Within DFT-r2SCAN, trigonal PbRuTeO6 (P312) (pressure: 2.5 GPa) is found to have a max. atomic spin moment ms of 1.260 Bohr magnetons.
K2MnCl4Br2 (I4/mmm) was studied in AM05+U+SOC, where its max. atomic spin moment ms equals 3.505 Bohr magnetons and its largest single-atom μ_orb (magnitude) equals 0.003 Bohr magnetons.
triclinic FeN4 (P-1) (biaxially strained by -3% in the (001) plane, cell otherwise fixed) was studied in DFT-HSE06, where its max. atomic spin moment ms equals 0.001 Bohr magnetons.
Within DFT-r2SCAN, rhombohedral LaOsH6 (R-3m) (remark: doubtful: the result may have an error that comes from the set-up or the analysis) is found to have a max. atomic spin moment ms of 0.440 Bohr magnetons.
Within DFT-r2SCAN, orthorhombic MnHgS2 (Pmc2_1) (remark: not the ground state) is found to have a max. atomic spin moment ms of 4.393 Bohr magnetons.
BaCoAsO6 (P312) was studied in DFT-HSE06, where its max. atomic spin moment ms equals 1.655 Bohr magnetons.
Within DFT-HSE06, triclinic CaMnBr5Cl (P1) is found to have a max. atomic spin moment ms of 3.548 Bohr magnetons.
Within r2SCAN+rVV10, SrRhF6 (R-3) is found to have a max. atomic spin moment ms of 0.647 Bohr magnetons.
Within DFT-HSE06, ilmenite-type MnNiO3 (-3% equibiaxial strain in (0001)) is found to have a max. atomic spin moment ms of 2.626 Bohr magnetons, an energy relative to the unstrained structure of 23.11 meV/atom and an average in-plane normal stress (+ tensile, − compressive) of -13.52 GPa. As measured, unstrained MnNiO3 (R-3) has an ordered moment of 2.2 μB (for Mn, neutron diffraction).
Within HSE12s, trigonal BaIrSiO6 (P312) is found to have a max. atomic spin moment ms of 1.422 Bohr magnetons.
orthorhombic MgNiO2 (Pmmm) (-3% strain applied along the [001] axis) was studied in AM05, where its max. atomic spin moment ms equals 1.159 Bohr magnetons, its energy relative to the unstrained structure equals 9.207 meV/atom and its longitudinal stress in uniaxial tension (+) or compression (−) equals -11.10 GPa.
Ba2IrNiO6 (Fm-3m) (+3% biaxial strain in the (001) plane) was studied in DFT-r2SCAN, where its max. atomic spin moment ms equals 1.751 Bohr magnetons.
Within SOGGA, monoclinic LiLu2RuO6 (P2_1/c) (constrained to the LiLa2RuO6 lattice) is found to have a max. atomic spin moment ms of 1.970 Bohr magnetons.
Within HISS, monoclinic HfV3S3Se5 (Pm) (constrained to the HfPt3S3Se5 lattice) is found to have a max. atomic spin moment ms of 1.830 Bohr magnetons.
trigonal AcCuTeO6 (P312) (+1.2% [11-20]/[0001] shear strain) was studied in PBEsol0, where its max. atomic spin moment ms equals 1.020 Bohr magnetons.
rhombohedral NiF3 (R-3c) was studied in r2SCAN+SOC, where its max. atomic spin moment ms equals 0.953 Bohr magnetons and its largest single-atom μ_orb (magnitude) equals 0.030 Bohr magnetons.
Within BLYP, CaInCrF6 (P312) (on the lattice of CaInVF6) is found to have a max. atomic spin moment ms of 2.798 Bohr magnetons.
rhombohedral Ba2SrMn2O8 (R-3m) (biaxially strained by +1.5% in the (0001) plane, cell otherwise fixed) was studied in DFT-PBEsol, where its max. atomic spin moment ms equals 1.440 Bohr magnetons, its energy relative to the unstrained structure equals 3.398 meV/atom and its average in-plane normal stress (+ tensile, − compressive) equals 2.380 GPa.
PtMnSe4 (P2/m) was studied in DFT-HSE06 (remark: not the ground state), where its max. atomic spin moment ms equals 3.821 Bohr magnetons.
Within DFT-PBEsol, orthorhombic Cu2MnZrSe4 (Fmm2) is found to have a max. atomic spin moment ms of 4.060 Bohr magnetons.
MnTiF6 (Fm-3m) (+1% uniaxial strain along [111]) was studied in DD-RSH-CAM, where its max. atomic spin moment ms equals 4.570 Bohr magnetons.
rhombohedral TaV2MoO6 (R3) (pressure: 7.5 GPa) was studied in MS1 (remark: doubtful), where its max. atomic spin moment ms equals 2.318 Bohr magnetons.
rhombohedral NiPtF6 (R-3) (-0.75% equibiaxial strain in (10-10)) was studied in PBEsol+U, where its max. atomic spin moment ms equals 1.793 Bohr magnetons.
monoclinic VF2Cl2 (P2/c) (pressure: 1.5 GPa) was studied in r2SCAN+D3(BJ), where its max. atomic spin moment ms equals 0.837 Bohr magnetons.
Within DFT-HSE06, cubic SrErIr4 (F-43m) is found to have a max. atomic spin moment ms of 3.033 Bohr magnetons.
Within HISS, trigonal Cd2MnI6 (P-31m) (constrained to the Ca2MnI6 lattice) is found to have a max. atomic spin moment ms of 4.769 Bohr magnetons.
Within HSE12, cubic Fe3PdN (Pm-3m) is found to have a max. atomic spin moment ms of 3.130 Bohr magnetons.
CsK2CeCl6 (R3) was studied in DFT-PBEsol, where its max. atomic spin moment ms equals 0.975 Bohr magnetons.
Within HISS, rhombohedral Eu4MgSe2Te3 (R3m) is found to have a max. atomic spin moment ms of 6.963 Bohr magnetons.
tetragonal BaMn2Bi2 (I4/mmm) (pressure: 0.5 GPa) was studied in DFT-r2SCAN, where its max. atomic spin moment ms equals 4.367 Bohr magnetons. When BaMn2Bi2 (ThCr2Si2-type, I4/mmm) at ambient pressure is measured, the ordered moment is 3.83 μB (single crystal, for Mn, 4 K, single-crystal neutron diffraction).
rhombohedral NiSnF6 (R-3) (-2% strain applied along the [0001] axis) was studied in DFT (LDA), where its max. atomic spin moment ms equals 1.676 Bohr magnetons, its energy relative to the unstrained structure equals 0.943 meV/atom and its longitudinal stress in uniaxial tension (+) or compression (−) equals -1.227 GPa.
cubic NdNi4Cd (F-43m) was studied in DFT-PBEsol, where its max. atomic spin moment ms equals 2.986 Bohr magnetons.